## K2O6BrCl (space group R3m), under uniaxial strain of +2.4% in the [1-100] direction
PBEsol results
lattice constant a: 5.937 Å
lattice constant c: 16.82 Å
density: 2.848 g/cm³
mean distance to the nearest neighbour: 1.839 Å
shortest distance from Cl to its first shell of neighbours: 1.507 Å
longest distance from Cl to its first shell of neighbours: 1.508 Å

## intermetallic MnRhPdSn (space group F-43m), at 15 GPa
PBEsol results
lattice constant a: 6.115 Å
density: 11.13 g/cm³
mean distance to the nearest neighbour: 2.648 Å
mean distance from the Pd site to its 8 nearest neighbours: 2.648 Å

## Sn4C3Ge (space group P3m1), +1.5% uniaxial strain along [0001]
rev-vdW-DF2 results
lattice constant a: 3.698 Å
lattice constant c: 12.88 Å
density: 6.351 g/cm³
mean distance to the nearest neighbour: 2.265 Å
shortest distance from Ge to its first shell of neighbours: 2.572 Å
longest distance from Ge to its first shell of neighbours: 2.713 Å

## ordered CoGe0.5Si0.5 (space group P2_1), under uniaxial strain of +2.4% in the [001] direction
PBEsol results
lattice constant a: 4.448 Å
lattice constant b: 4.445 Å
lattice constant c: 9.173 Å
density: 8.005 g/cm³
mean distance to the nearest neighbour: 2.318 Å
shortest distance from Si to its first shell of neighbours: 2.302 Å

## Sn2AsF (space group Pmn2_1), at 1.5 GPa
rev-vdW-DF2 results
lattice constant a: 3.970 Å
lattice constant b: 9.780 Å
lattice constant c: 4.973 Å
density: 5.699 g/cm³
mean distance to the nearest neighbour: 2.510 Å
shortest distance from As to its first shell of neighbours: 2.662 Å

## indium scandium oxide (InSc3O6) (space group Cm), (010)-plane biaxial strain: +1.2%
PBE results
lattice constant a: 12.14 Å
lattice constant b: 3.184 Å
lattice constant c: 6.925 Å
density: 4.473 g/cm³
mean distance to the nearest neighbour: 2.067 Å
shortest distance from O to its first shell of neighbours: 2.012 Å

## Ga7PAs6 (space group R3m)
PBE results
lattice constant a: 4.040 Å
lattice constant c: 69.26 Å
density: 4.928 g/cm³
mean distance to the nearest neighbour: 2.464 Å
shortest distance from Ga to its first shell of neighbours: 2.390 Å
longest distance from Ga to its first shell of neighbours: 2.490 Å

## AgInCuSn (space group Pm), -2% uniaxial strain along [001]
PBEsol results
lattice constant a: 5.568 Å
lattice constant b: 4.244 Å
lattice constant c: 6.581 Å
density: 8.651 g/cm³
mean distance to the nearest neighbour: 2.697 Å
shortest distance from Ag to its first shell of neighbours: 2.681 Å

## TaMo3S6Se2 (space group Pm)
PBE+D3(BJ) results
lattice constant a: 5.574 Å
lattice constant b: 3.220 Å
lattice constant c: 12.20 Å
density: 6.213 g/cm³
mean distance to the nearest neighbour: 2.432 Å
β of the conventional cell: 90.21 °

## indium gallium aluminum nitride (InGaAl2N4) (space group R3m)
PBE results
lattice constant a: 3.246 Å
lattice constant c: 32.12 Å
density: 5.007 g/cm³
mean distance to the nearest neighbour: 1.940 Å

## mullite-type Bi2Al4O9, (001)-plane biaxial strain: -2%
PBEsol results
lattice constant a: 7.537 Å
lattice constant b: 7.986 Å
lattice constant c: 5.777 Å
density: 6.397 g/cm³
mean distance to the nearest neighbour: 1.852 Å
shortest distance from O to its first shell of neighbours: 1.737 Å
experiment: Bi2Al4O9 (Pbam): a = 7.72, b = 8.108, c = 5.703 Å (rotating-crystal X-ray diffraction, on the paper's own axes); unstrained Bi2Al4O9 (Pbam): density 6.12 g/cm³

## ordered ZnS0.5Te0.5 (space group P3m1), (11-20)-plane biaxial strain: -0.75%
PBEsol results
lattice constant a: 4.022 Å
lattice constant c: 6.596 Å
density: 5.184 g/cm³
mean distance to the nearest neighbour: 2.392 Å
shortest distance from Zn to its first shell of neighbours: 2.305 Å
longest distance from Zn to its first shell of neighbours: 2.616 Å

## ScInN2 (space group C2/m)
PBEsol results
lattice constant a: 21.22 Å
lattice constant b: 3.228 Å
lattice constant c: 5.598 Å
density: 6.538 g/cm³
mean distance to the nearest neighbour: 2.263 Å
β of the conventional cell: 95.79 °

## SnGe7Si4 (space group P3m1), +1% biaxial strain in the (0001) plane
PBEsol results
lattice constant a: 4.033 Å
lattice constant c: 19.72 Å
density: 4.419 g/cm³
mean distance to the nearest neighbour: 2.444 Å
shortest distance from Ge to its first shell of neighbours: 2.407 Å
longest distance from Ge to its first shell of neighbours: 2.479 Å

## intermetallic Nd3Co3GaAl8 (space group Pm-3m)
PBE results
lattice constant a: 6.453 Å

## europium iridium germanide (Eu3Ir4Ge16) (space group I4/mmm)
PBE+U results
lattice constant a: 6.534 Å
lattice constant c: 22.50 Å

## HfTiSn3S5Se5 (space group P3m1), (0001)-plane biaxial strain: -0.75%
PBE+D3(BJ) results
lattice constant a: 3.655 Å
lattice constant c: 29.52 Å
density: 5.531 g/cm³
mean distance to the nearest neighbour: 2.594 Å
shortest distance from Se to its first shell of neighbours: 2.669 Å
longest distance from Se to its first shell of neighbours: 2.683 Å

## SrCaTi2O6 (space group P4/mmm)
PBE results
lattice constant a: 3.908 Å
lattice constant c: 7.814 Å
density: 4.444 g/cm³
mean distance to the nearest neighbour: 2.108 Å

## LiAgTa2O6 (space group R3), -3% biaxial strain in the (0001) plane
PBE results
lattice constant a: 5.257 Å
lattice constant c: 14.31 Å
density: 8.327 g/cm³
mean distance to the nearest neighbour: 1.990 Å
shortest distance from Ta to its first shell of neighbours: 1.938 Å
longest distance from Ta to its first shell of neighbours: 2.067 Å

## intermetallic AuCuSn8 (space group C222), under uniaxial strain of -1% in the [100] direction
PBEsol results
lattice constant a: 6.373 Å

## intermetallic Sc4Co4Zn3In (space group Amm2)
PBE results
lattice constant a: 8.382 Å
lattice constant b: 5.023 Å
lattice constant c: 9.108 Å

## Pb8SSe7 (space group Amm2), -1% uniaxial strain along [100]
rev-vdW-DF2 results
lattice constant a: 12.20 Å
lattice constant b: 8.685 Å
lattice constant c: 8.689 Å
density: 8.088 g/cm³
mean distance to the nearest neighbour: 3.028 Å
shortest distance from S to its first shell of neighbours: 2.979 Å

## TiO2(B) (space group C2/m)
PBEsol results
lattice constant a: 12.18 Å
lattice constant b: 3.734 Å
lattice constant c: 6.537 Å
density: 3.732 g/cm³
mean distance to the nearest neighbour: 1.852 Å
β of the conventional cell: 107.0 °
experiment: a = 12.197, b = 3.754, c = 6.535 Å (on the paper's own axes), density 3.73 g/cm³ (TiO2(B), monoclinic)

## orthorhombic ZnSiN2, at 5 GPa
r2SCAN results
lattice constant a: 5.198 Å
lattice constant b: 6.209 Å
lattice constant c: 4.990 Å
density: 5.009 g/cm³
mean distance to the nearest neighbour: 1.801 Å
shortest distance from Zn to its first shell of neighbours: 2.013 Å
experiment: ZnSiN2 (Pna21): a = 5.246, b = 6.28, c = 5.022 Å (powder XRD, on the paper's own axes)

## intermetallic NaSn2 (space group I4/mmm)
PBEsol results
lattice constant a: 3.911 Å
lattice constant c: 10.54 Å
density: 5.365 g/cm³
mean distance to the nearest neighbour: 3.175 Å
shortest distance from Sn to another atom: 3.097 Å

## stephanite (Ag5SbS4)
PBEsol results
lattice constant a: 7.689 Å
lattice constant b: 12.13 Å
lattice constant c: 8.560 Å
density: 6.565 g/cm³
mean distance to the nearest neighbour: 2.474 Å
experiment: a = 7.833, b = 12.458, c = 8.527 Å (diffraction, on the paper's own axes), density 6.275 g/cm³ (stephanite, natural mineral, specific gravity)

## Co2AgCu2 (space group R-3m)
PBE results
lattice constant a: 2.632 Å
lattice constant c: 32.08 Å
density: 9.135 g/cm³
mean distance to the nearest neighbour: 2.518 Å
shortest distance from Cu to its first shell of neighbours: 2.563 Å
longest distance from Cu to its first shell of neighbours: 2.792 Å

## PbSb2O6-type SrSb2O6 (space group P-31m)
PBE results
lattice constant a: 5.353 Å
lattice constant c: 5.464 Å
density: 5.231 g/cm³
mean distance to the nearest neighbour: 2.084 Å
shortest distance from Sr to its first shell of neighbours: 2.580 Å
longest distance from Sr to its first shell of neighbours: 2.580 Å
experiment: a = 5.272, c = 5.366 Å (294 K, diffraction)

## lanthanum neodymium oxide (LaNdO3) (space group P3m1)
PBE results
lattice constant a: 3.873 Å
lattice constant c: 6.156 Å
density: 6.878 g/cm³
mean distance to the nearest neighbour: 2.398 Å
shortest distance from O to its first shell of neighbours: 2.307 Å
longest distance from O to its first shell of neighbours: 2.751 Å

## europium cobalt silicide (EuCo6Si6) (space group Immm)
PBE+U results
lattice constant a: 4.948 Å
lattice constant b: 7.682 Å
lattice constant c: 8.592 Å

## Tl3ClBr2 (space group P-6m2)
PBEsol results
lattice constant a: 4.412 Å
lattice constant c: 11.96 Å
density: 6.655 g/cm³
mean distance to the nearest neighbour: 3.218 Å
shortest distance from Cl to its first shell of neighbours: 3.169 Å
longest distance from Cl to its first shell of neighbours: 3.169 Å

## strontium zirconium titanium oxide (Sr2ZrTiO6) (space group P4/mmm), at 6 GPa
PBEsol results
lattice constant a: 3.992 Å
lattice constant c: 7.917 Å
density: 5.402 g/cm³
mean distance to the nearest neighbour: 2.113 Å
shortest distance from Ti to its first shell of neighbours: 1.890 Å
longest distance from Ti to its first shell of neighbours: 1.996 Å